DFT results

At the DFT-PBE level, CaMg3F8 (Immm) shows a highest Γ-point phonon frequency of the simulation cell of 491.7 1/cm and an E_mix (ref. MgF2 and CaF2, both P42/mnm) of 28.15 meV atom⁻¹.
At the PET-OMAD-S (machine-learned potential) level, TaP(11-20) surface (P-6m2, hexagonal) (6.6 Å film) shows an E_surf of 2.6 J m-2.
According to PBE0, ordered Ge1.5Si1.5N4 (P-6, hexagonal) has a computed largest energy gap near the Fermi level of 5.522 eV and a computed ε(lowest unoccupied) − ε(highest occupied) of 5.522 eV.
According to DFT-r2SCAN, an ultrathin sheet of ordered W0.5Mo0.5SSe (Pm, monoclinic) (1 layer) (remark: doubtful) has a valence band maximum below the vacuum level of 6.1 eV.
At the DFT-r2SCAN level, chalcopyrite CuInS2(110) surface (3.9 Å film) (remark: doubtful: it includes the strain energy of another functional's geometry) shows an E_surf of 0.4 J m-2.
According to DFT-PBEsol, AuAlGa(110) surface (F-43m, cubic) (4.3 Å film) has an average nearest-neighbor distance of 2.602 angstrom, a slab thickness d between the centres of the outermost atoms of 2.357 angstrom and a minimum nearest-neighbour distance of 2.574 angstrom.
At the DFT-r2SCAN level, a neutral sulfur monovacancy (V_S) (next to 3 Al and 1 Cd) in Cd2Al3CrS8 (R-3m, rhombohedral) (28-atom cell) shows a mean outward NN displacement Δr around the defect of -0.216 angstrom and a largest displacement of a host atom of 1.058 angstrom.
According to PET-OMat-S (machine-learned potential), a neutral native silicon interstitial (Si_i) in β-tin Si (32-atom cell, from the pure elements) has a ΔEf of 1.5 eV.
According to DFT-PBEsol, a neutral hydrogen monovacancy (V_H) in KMgH3 (Pm-3m, cubic) (40-atom cell) (remark: doubtful) has a net magnetic moment of the simulation cell (spin only) of 1 μ_B.
At the PBE+D3(BJ) level, ordered MoSe1.25Te0.75 (P3m1, trigonal) shows a lattice parameter a of 3.358 angstrom and a cell length c of 26.14 angstrom.
According to DFT-PBEsol, silicon at the aluminum position (Si_Al) (site 2 of 2) in Al2B3N5 (R3m, rhombohedral) (1 in 8) (remark: doubtful) has a net magnetic moment of the simulation cell (spin only) of 0.455 μ_B and a maximum site-projected spin moment of 0.006 μ_B.
According to RPBE, Pb3Si2C(100) surface (I-4m2, tetragonal) (6.2 Å film) has a WF of 3.9 eV.
At the DFT-r2SCAN level, SnPtSe4(110) surface (Imma, orthorhombic) (10.9 Å film) (remark: doubtful: it includes the strain energy of another functional's geometry) shows an E_surf of 0.5 J m-2.
According to DFT-r2SCAN, Mg4Zn3O7 (C2/m, monoclinic) has a mean nearest-neighbour (NN) distance of zinc for a coordination number of 6 of 2.130 angstrom.
According to DFT (LDA), 6H-ZnS (remark: doubtful: it includes the strain energy of another functional's geometry) has a heat of formation of -0.9 eV/atom. As measured, ZnS (F-43m) has a formation enthalpy of -206.1 kJ/mol.
At the DFT-r2SCAN level, Al3In5Ga2As10 (Pm) shows a volume per atom of 26 A^3/atom.
According to PBE+D4, NaAuTe(11-20) surface (P63/mmc, hexagonal) (7.1 Å film) has a valence band maximum below the vacuum level of 5.0 eV.
At the SevenNet-0 (machine-learned potential) level, Li2SeO4 (P21/c, monoclinic) shows a Hill-averaged shear modulus GH of 14.71 GPa, a modulus of elasticity (Hill average) of 38.53 GPa, a highest Γ-point phonon frequency of the simulation cell of 870.6 1/cm, a Poisson's ratio (Voigt–Reuss–Hill average) of 0.310, a vL (polycrystal) of 4.433 km s⁻¹ and a transverse acoustic velocity vT in polycrystalline form of 2.328 km s⁻¹.
According to r2SCAN+D3(BJ), ordered AlP0.5Sb0.5(11-20) surface (R3m, rhombohedral) (18.5 Å film) has a valence band maximum below the vacuum level of 4.9 eV.
At the DFT (LDA) level, Al substituting for Ga in GaP (I-4m2) (under +2.4% of biaxial strain in the (001) plane, 1 in 16) (remark: doubtful: it includes the strain energy of another functional's geometry) shows an energy of substitution of -0.4 eV.
According to DFT-PBEsol, lithium at the nickel position (Li_Ni) (site 5 of 6) in Mn2FeCo3Ni6 (Pmm2, orthorhombic) (16.7% Li) has a density of states within about 0.4 eV of the Fermi energy of 1.113 states/eV per atom, a spin polarisation near the Fermi level of -24.85 %, a net magnetic moment of the simulation cell (spin only) of 16.24 μ_B and a maximum site-projected spin moment of 3.163 μ_B.
According to MS2, an ultrathin sheet of Tl2HF (remark: doubtful: the cell and its end members may not have kept one structure) has a mixing enthalpy ΔH_mix with respect to TlF and TlH in the same 2D structure of 10.43 meV atom⁻¹.
According to MACE-MPA-0 (machine-learned potential), ordered Si2.5Ge1.5C (I-4m2, tetragonal) (remark: doubtful: it relaxed to a cell whose proportions differ from the given one's by over 8%) has a min. optical phonon freq. at Γ (imag. as negative) of 70.43 1/cm.
According to DFT-r2SCAN, a neutral aluminum antisite on the nitrogen site (Al_N) (next to 6 Al) in GaAl2N3 (P-3m1, trigonal) (24-atom cell) (remark: doubtful: the moment doesn't fit the electron count, so bands are partly filled on this k-mesh) has a net magnetic moment of the simulation cell (spin only) of 0.625 μ_B and a maximum site-projected spin moment of 0.110 μ_B.
According to DFT-PBEsol, silicon at the carbon position (Si_C) (next to 4 Hf and 2 Ti) in ordered Hf0.75Ti0.25C (Pm-3m, cubic) (1 in 16) has an energy of substitution of 2.6 eV.
According to DFT (LDA), 1T-CoTe2 has a density of states within about 0.2 eV of the Fermi energy of 0.524 states/eV per atom and a ⟨vF⟩ of 5.483 10⁵ m/s.
According to r2SCAN+rVV10, an ultrathin sheet of ordered In0.75Ga0.25Se0.75S0.25 (Pm, monoclinic) (1 layer) (remark: doubtful) has a conduction band minimum below the vacuum level of 4.2 eV.
According to optB88-vdW, NiAs-type PtSn(10-10) surface (P63/mmc, hexagonal) (10.7 Å film) has a density of states within about 0.2 eV of the Fermi energy of 0.412 states/eV per atom.
At the DFT-r2SCAN level, CuPt-ordered GaP0.5As0.5(11-20) surface (3.9 Å film) (remark: doubtful: it includes the strain energy of another functional's geometry) shows an E_surf of 0.6 J m-2.
At the PET-OMat-S (machine-learned potential) level, La3Sc (P63/mmc, hexagonal) shows a heat of formation of 0.1 eV/atom.
According to DFT-PBEsol, a neutral titanium antisite on the niobium site (Ti_Nb) in TiNbRu2 (Fm-3m, cubic) (32-atom cell, from the pure elements) has a ΔEf of -1.3 eV.
At the DFT-r2SCAN level, HfMoAs2(010) surface (Imm2, orthorhombic) (5.3 Å film) (remark: doubtful: it includes the strain energy of another functional's geometry) shows an E_surf of 2.1 J m-2.